Q: What does DFT-PBEsol give for tetragonal PZT 50/50 (Pb₂ZrTiO₆) [P4/mmm] (at 4.5 GPa)?
A: The volume is 12.9 Å³ per atom.

Task: estimate the DFT-PBEsol result for cubic AgWK₂Cl₆ [Fm3̄m].
Answer: volume 25.3 Å³ per atom

Q: What does MACE-MPA-0 (machine-learned potential) give for C15 TaV2 [Fd-3m] (+2% uniaxial strain along [001])?
A: The volume is 15.3 Å³ per atom.
Experiment gives unstrained TaV2 (Fd-3m) a volume of 15.29 Å³/atom (diffraction).

Task: estimate the DFT-PBEsol result for tetragonal AlTiLa₂S₆ [P4/mmm].
Answer: volume 19.9 Å³ per atom